Simulation summary

## HfTa2C3 (P-3m1), -3.6% biaxial strain in the (0001) plane, other dimensions held
r²SCAN results
density of states N(E) averaged over approximately E_F ± 0.2 eV: 0.255 states/eV per atom

## Al2CS (P3m1)
PET-OMAD-S (machine-learned potential) results
V/N: 15 Å3/atom

## Hf3ZrO8 (Pmm2), -1.5% biaxial strain in the (010) plane
r²SCAN+rVV10 results
remark: doubtful
directionally averaged hole effective mass (harmonic mean): 1.890 m_0

## B11 TiAg
PBE results
density of states N(E) averaged over approximately E_F ± 0.2 eV: 0.485 states/eV per atom

## TaW7 (P2/m)
EAM (force field) results
V/N: 16 Å3/atom

## RuNiAl2 (P4/mmm), sheared by +3% between the [100] and [001] axes
PBEsol results
density of states N(E) averaged over approximately E_F ± 0.2 eV: 0.345 states/eV per atom
average electron speed at the Fermi level: 5.346 10⁵ m/s
elastic strain energy: 4.050 meV/atom
shear stress: 3.448 GPa

## ordered Sn0.5Ge0.5O2 (I-4)
r²SCAN results
computed band gap: 3.5 eV

## ScPbPI2 (P-6m2)
LDA results
computed band gap: 0.6 eV

## thallium arsenic selenide (R3m)
r²SCAN results
conduction-band effective mass: 0.34 m_0

## cadmium telluride, -0.5% [111] uniaxial strain
PBEsol results
remark: doubtful
ε_s: 12
lab value: unstrained CdTe (F-43m): static permittivity 10.6

## PbSrIr2O6 (P-6m2)
r²SCAN results
density ρ: 9.408 g/cc
average distance from each atom to its closest neighbor: 2.179 Å
unit cell dimension a: 5.554 Å
c-axis lattice parameter: 5.122 Å
average nearest-neighbor distance at the 6-coordinate Ir site: 2.030 Å

## ordered Ga0.5Al0.5N (P4/mmm)
PBEsol results
modulus of rigidity (Hill average): 184.1 GPa
VRH-averaged elastic modulus E: 443.0 GPa
elastic modulus C11: 545.5 GPa
elastic modulus C12: 28.23 GPa
elastic modulus C13: 173.6 GPa